{"compound": "SrSiP2", "space_group": "#122", "method": "DFT (r2SCAN)", "remark": "without LO-TO splitting", "highest zone-center phonon frequency [cm-1]": 489}
{"compound": "SrSnO3", "space_group": "Imma", "method": "DFT (r2SCAN)", "remark": "without LO-TO splitting", "highest zone-center phonon frequency [cm-1]": 764}
{"compound": "epsilon-gallium monotelluride", "method": "r2SCAN+rVV10", "remark": "without LO-TO splitting", "highest zone-center phonon frequency [cm-1]": 287, "expt.": "GaTe (monoclinic layered, C2/m): highest zone-centre phonon 283 cm⁻¹ (single crystal, 300 K, micro-Raman)"}
{"compound": "Mn3CrO8", "space_group": "#186", "method": "r2SCAN+U", "remark": "without LO-TO splitting", "highest zone-center phonon frequency [cm-1]": 715}
{"compound": "GeAs2Se4", "space_group": "#166", "method": "r2SCAN+rVV10", "remark": "has imaginary modes; without LO-TO splitting", "highest zone-center phonon frequency [cm-1]": 242}
{"compound": "IrPTe", "space_group": "#198", "method": "DFT (r2SCAN)", "remark": "without LO-TO splitting", "highest zone-center phonon frequency [cm-1]": 384}
{"compound": "Sr2ZnS3", "space_group": "#62", "method": "DFT (r2SCAN)", "remark": "without LO-TO splitting", "highest zone-center phonon frequency [cm-1]": 330}
{"compound": "cubic strontium nickel tungstate", "method": "r2SCAN+U", "remark": "has imaginary modes; without LO-TO splitting", "highest zone-center phonon frequency [cm-1]": 875, "expt.": "Sr2NiWO6 (I4/m): highest zone-centre phonon 850 cm⁻¹ (powder, Raman)"}
{"compound": "Ca2MgWN4", "space_group": "#31", "method": "DFT (r2SCAN)", "remark": "without LO-TO splitting", "highest zone-center phonon frequency [cm-1]": 913}
{"compound": "SrFeF4", "space_group": "#140", "method": "r2SCAN+U", "remark": "without LO-TO splitting", "highest zone-center phonon frequency [cm-1]": 462}
{"compound": "CoRu7", "space_group": "#187", "method": "DFT (r2SCAN)", "remark": "without LO-TO splitting", "highest zone-center phonon frequency [cm-1]": 257}
{"compound": "SnB4S7", "space_group": "#31", "method": "DFT (r2SCAN)", "remark": "without LO-TO splitting", "highest zone-center phonon frequency [cm-1]": 773}
{"compound": "ordered AgAlTe1.5Se0.5", "space_group": "#5", "method": "r2SCAN+rVV10", "remark": "without LO-TO splitting", "highest zone-center phonon frequency [cm-1]": 343}
{"compound": "Sr2YFe3O8", "space_group": "#123", "method": "r2SCAN+U", "remark": "without LO-TO splitting", "highest zone-center phonon frequency [cm-1]": 723}
{"compound": "Sr3Ti2RuO9", "space_group": "#164", "method": "DFT (r2SCAN)", "remark": "has imaginary modes; without LO-TO splitting", "highest zone-center phonon frequency [cm-1]": 809}
{"compound": "α-sodium hexahydroaluminate", "method": "DFT (r2SCAN)", "remark": "without LO-TO splitting", "highest zone-center phonon frequency [cm-1]": 1590, "expt.": "highest zone-centre phonon 1556 cm⁻¹ (Raman)"}